First-principles data

| crystal | space group | system | theory | remark | result | experiment |
|---|---|---|---|---|---|---|
| Mn4SnO8 | C2/m | - | r2SCAN meta-GGA | not the ground state | calculated widest gap near the Fermi level 0.610 eV; calculated gap between filled and empty levels 0.610 eV | - |
| SrAg2SeTe | P3m1 | neutral selenium-on-silver antisite (SeAg) (next to 3 Ag, 3 Se and 1 Te), 30-atom cell | TPSSh | - | calculated widest gap near the Fermi level 1.055 eV; calculated gap between filled and empty levels 0.000 eV | - |
| Sc2HfSiO7 | Cm | - | HSE06 hybrid DFT | - | calculated widest gap near the Fermi level 6.416 eV; calculated gap between filled and empty levels 6.416 eV | - |
| RbAuSe | Cmcm | mercury incorporated on the gold sublattice (HgAu), 1 in 8 | HSEsol | - | calculated widest gap near the Fermi level 0.871 eV; calculated gap between filled and empty levels 0.871 eV; net spin moment of the cell 1 μB; largest spin moment on one atom 0.206 μB | - |
| chalcopyrite CuGaSe2 | - | - | TPSSh | - | calculated widest gap near the Fermi level 0.982 eV; calculated gap between filled and empty levels 0.982 eV | band gap = 1.68 eV (bulk) |
| ZnIn6GeN8 | Pm | neutral germanium-on-indium antisite (GeIn) (site 6 of 6), 32-atom cell | HSE06 hybrid DFT | - | calculated widest gap near the Fermi level 0.511 eV; calculated gap between filled and empty levels 0.000 eV | - |
| Ge7SSe2Te4 | Cm | - | HSE06 hybrid DFT | - | calculated widest gap near the Fermi level 0.628 eV; calculated gap between filled and empty levels 0.628 eV | - |
| coesite (SiO2) | - | - | DD-r2SCANH | - | calculated widest gap near the Fermi level 10.07 eV; calculated gap between filled and empty levels 10.07 eV | SiO2 (amorphous): band gap = 8.9 eV (approximate) |
| corundum-type Ga2O3 | - | germanium incorporated on the oxygen sublattice (GeO), 1 in 24 | AM05 | - | calculated widest gap near the Fermi level 1.091 eV; calculated gap between filled and empty levels 1.091 eV | undoped Ga2O3 (α, corundum, R-3c): band gap = 5.1 eV |
| AgAlO2 | Pna21 | vanadium incorporated on the silver sublattice, 1 in 8 | DSH | doubtful: the moment doesn't fit the electron count, so bands are partly filled on this k-mesh | calculated widest gap near the Fermi level 1.305 eV; calculated gap between filled and empty levels 0.000 eV; net spin moment of the cell 3.5 μB; largest spin moment on one atom 2.457 μB | undoped AgAlO2 (Pna21): band gap = 2.95 eV (powder) |
| MgBi2O4 | C2/m | As substituting for O (next to 1 Bi and 2 Mg), 1 in 16 | HSE06 hybrid DFT | - | calculated widest gap near the Fermi level 0.701 eV; calculated gap between filled and empty levels 0.701 eV; net spin moment of the cell 1 μB; largest spin moment on one atom 0.511 μB | - |
| Mg2HgSe3 | Cc | silver incorporated on the mercury sublattice (AgHg), 1 in 6 | HSE06 hybrid DFT | - | calculated widest gap near the Fermi level 2.012 eV; calculated gap between filled and empty levels 0.000 eV | - |